How well do first-principles methods describe K8Na3Tl13 (R-3m)?

Lattice constant a
- calculated, DFT (r2SCAN): 11.13 Å
- measured: 11.089 Å (X-ray diffraction)

Lattice constant c
- calculated, DFT (r2SCAN): 23.37 Å
- measured: 23.154 Å (X-ray diffraction)

Band gap
- calculated, hybrid DFT (HSE06): 0.00 eV
- calculated, DFT (r2SCAN): 0.00 eV
- measured: 0 eV (metallic, no gap)